{"formula": "CrBr3", "sg": "R-3", "observed": "ordered moment = 2.83 μB (rhombohedral BiI3 type, for Cr, polarized neutron diffraction)", "xc": "HSE06+D3", "remark": "D3 may have made this false", "μ_spin(Cr) [μ_B]": 2.89}